Simulation summary

We ran r²SCAN on Fe7C3 (Pnma) and found that its heat of formation is 0.19 eV/atom.
When rock-salt magnesium sulphide (Fm-3m, No. 225) (with r2SCAN cell and atomic positions) is calculated with r²SCAN with independent particles and G0W0's gap, where absorption reaches 1 per μm (remark: by direct transitions alone, 0.91 eV above the indirect gap), the calculated E_g^opt is 5.67 eV.
Experiment gives Na2B4O7 (P-1) a formation enthalpy of -3284.9 kJ/mol (triclinic, 298 K). We ran HSE06+D3 on α-disodium tetraborate (P-1, No. 2) and found that its heat of formation is -2.48 eV/atom.
In the lab, Be3Al2Si6O18 (P6/mcc) shows a refractive index of 1.575 (beryl, single crystal, at 589 nm, mean index, emerald variety) and a size of the birefringence of 0.003 (at 589 nm, optically negative, refractometer). When Be3Al2Si6O18 (P6/mcc) (on the r2SCAN structure) is calculated with r²SCAN with independent particles and G0W0's gap, at 589 nm, the index of refraction is 1.50 and the refractive index anisotropy (Δn) is 0.00269.
Experiment gives PbPd3 (Pm-3m) a = 4.01 Å (L1_2 (AuCu3 type)). When Cu3Au-type PbPd3 is calculated with OFR2, the lattice parameter along the a axis is 4.046 Å.
In experiments on BaEr2CuO5 (Pnma), the volume is 13.53 Å³/atom (diffraction). When green phase Er-211 is calculated with GGA-PBE, the atomic volume is 13.7 Å^3/atom.
Measurements on Ba4O10Ru3 (Cmce) find a bulk modulus of 113.3 GPa (X-ray diffraction to 5.4 GPa). We ran HSE on orthorhombic Ba4O10Ru3 (Cmce, No. 64) and found that its bulk elastic modulus is 108 GPa.
Measurements on CdI6Tl4 (P4/mnc) find a band gap of 2.8 eV. We ran B3LYP on tetragonal CdI6Tl4 (P4/mnc, No. 128) (geometry from r2SCAN plus rVV10 nonlocal correlation) (remark: it relaxed far from the starting structure) and found that its calculated E_g is 3.08 eV.
When paraelectric antimony sulfide iodide is calculated with AM05, Reuss's bound, as under hydrostatic pressure, the bulk elastic modulus is 4 GPa.
We ran BEEF-vdW on CdCl2-type CoCl2 (R-3m) and found that its magnetization M is 1.00 μB per atom.
As measured, CsCdAuS2 (Cmme) has a = 6.583, b = 14.055, c = 6.037 Å (diffraction, on the paper's own axes). We ran GGA-PBEsol on CsCdAuS2 (Cmme) and found that its lattice parameter along the a axis is 6.544 Å, its b lattice parameter is 13.787 Å and its lattice parameter c is 6.083 Å.
Experiment gives RuSe2 (Pa-3) an optical gap of 1.0 eV (298 K). We ran mBJ on pyrite-type ruthenium diselenide (with r2SCAN cell and atomic positions) and found that its calculated E_g is 0.77 eV.
When PdTe2 (P-3m1) is measured, the formation enthalpy is -75.75 kJ/mol (298.15 K, solution calorimetry). When PdTe2 (P-3m1) is calculated with GGA-PBEsol, the heat of formation is -0.37 eV/atom.
Measurements on ZnO (P63mc) find a volume of 11.90 Å³/atom (298 K, diffraction). We ran r²SCAN+D3 on wurtzite ZnO (P63mc) and found that its atomic volume is 11.7 Å^3/atom.
Measurements on As2BaZn2 (Pnma) find a volume of 23.19 Å³/atom (diffraction). We ran HSEsol on α-As2BaZn2 (Pnma, No. 62) and found that its atomic volume is 22.6 Å^3/atom.
We ran revPBE+D3 on double perovskite barium gadolinium niobate (I4/m, No. 87) and found that its heat of formation is -3.05 eV/atom.